DFT (LDA) gives MgZn2 [C2/c] (+1.5% biaxial strain in the (001) plane, other dimensions held) a density of states N(E) averaged over approximately EF ± 0.2 eV of 0.273 states/eV per atom. DFT (LDA) gives CuSiO3 [Pmma] (-2.4% biaxial strain in the (001) plane) (remark: not the ground state) a largest local spin magnetic moment μ_spin of 0.634 μ_B. OFR2 predicts that Mn₂Cu₉Sb [P4/mmm, no. 123] (at 4.5 GPa) has a net magnetization of 0.7 μB per atom. AK13 predicts that ordered CaHf₀.₅Ti₀.₅O₃ [I4/m, no. 87] has a calculated band gap of 3.5 eV. DFT (PBEsol) gives Pt₅Ag [P6̄2m, no. 189] (remark: without LO-TO splitting) a highest optical phonon frequency at Γ of 188 cm^-1. HSE06+D3(BJ) gives C₁₀H₂₄Cu₂N₄O₈ [P1̄, no. 2] (at 1 GPa) (remark: not the ground state) a volume of 8 Å^3/atom. In experiments on C10H24Cu2N4O8 (P-1) at ambient pressure, the volume is 8.57 Å³/atom (123 K, diffraction). HSE06+BSE predicts that Mg₂GeO₄ [I4̄2d, no. 122] (-3% equibiaxial strain in (001)) has a refractive index at 589 nm including excitonic effects of 1.784. In experiments on unstrained Mg2GeO4 (Fd-3m), the refractive index is 1.769 (powder, at 589 nm, grain immersion in white light). DFT (r2SCAN) gives Zr₂VTe₄ [P1̄, no. 2] a density of states N(E) averaged over approximately EF ± 0.4 eV of 0.435 states/eV per atom and a largest local spin magnetic moment μ_spin of 2.493 μ_B. PBEsol+SOC gives Ta₃Cu₄ [I4/mmm, no. 139] a density of states N(E) averaged over approximately EF ± 0.2 eV of 0.737 states/eV per atom. BEEF-vdW gives PtAl₄Pb [P4/mmm, no. 123] a heat of formation of -0.2 eV atom⁻¹. PET-OMAD-S+D3(BJ) (machine-learned potential) gives C5H5ClIP [P21/m] a heat of formation of 0.0 eV atom⁻¹. DFT (PBEsol) gives Na₂FeSnS₄ [Fmm2, no. 42] a volume of 24 Å^3/atom. DFT (r2SCAN) predicts that Zr₂NiSbP [P6₃/mmc, no. 194] (+2.4% equibiaxial strain in (0001)) has a volume of 19 Å^3/atom. rev-vdW-DF2 gives rock-salt SnSe (input structure: Pmmn, No. 59) a volume of 27 Å^3/atom. As measured, it has a volume of 27.27 Å³/atom (diffraction). DFT (LDA) predicts that Sc₂Sn₂O₇ [C2/m, no. 12] has a volume of 14 Å^3/atom. PET-MAD-S 1.6 (machine-learned potential) predicts that Hf₄GaGeB₂ [P6̄m2, no. 187] (with the lattice vectors of Hf₄GaGeC₂) has a G_Hill of 75.20 GPa, a VRH Young's modulus of 192.4 GPa, an elastic stiffness c11 of 214.6 GPa, an elastic stiffness c12 of 86.71 GPa, an elastic stiffness c13 of 120.3 GPa and an elastic stiffness c33 of 235.6 GPa. DFT (r2SCAN) predicts that Y₃Ir [Cmcm, no. 63] has a D_calc of 7.006 g/cc, an average nearest-neighbor distance of 2.872 Å, a unit-cell parameter a of 3.899 Å, a b-axis length of 12.22 Å, a unit-cell parameter c of 9.128 Å and an average nearest-neighbor distance at the 6-coordinate Ir site of 2.884 Å. PET-OMat-S (machine-learned potential) gives Zr₁₂Al₅TlN₆ [P6̄2m, no. 189] an elastic stiffness c44 of 85.77 GPa, a Poisson's ratio from the Hill-averaged bulk and shear moduli of 0.255, a longitudinal sound velocity vl (polycrystalline) of 6.031 km/s, a transverse elastic wave velocity in the polycrystal of 3.460 km/s and a θD from the mean sound velocity of 446.7 K. PET-OMat-S (machine-learned potential) gives Y₄PdAu₂Zn [R3̄m, no. 166] (-2% uniaxial strain parallel to [112̄0]) a strain energy of 2.173 meV per atom and a uniaxial stress (tension positive) of -1.515 GPa. optB88-vdW gives CsFe₂As₂ [I4/mmm, no. 139] a net magnetization of 0.3 μB per atom. hybrid DFT (HSE06) gives BaCrS₂ [P4/nmm, no. 129] (-3% equibiaxial strain in (001)) a largest local spin magnetic moment μ_spin of 3.534 μ_B. hybrid DFT (HSE06) gives Ba9Ge4O [I4/m] (+1.5% uniaxial strain along [001]) a strain averaged over the two transverse directions of -0.480 %. optPBE-vdW predicts that AuSbO₂ [P6₃/mmc, no. 194] has a volume of 18 Å^3/atom. SCAN gives In₂Al₄P₅Sb [P3m1, no. 156] (+1.5% equibiaxial strain in (101̄0)) a calculated band gap of 0.4 eV.